Benchmark for Cs3Er2Br9 (R-3c)

### Volume
| source | value | notes |
|---|---|---|
| experiment | 35.51 Å³/atom | diffraction |
| r2SCAN+rVV10 | 35.54 Å³/atom | calculated |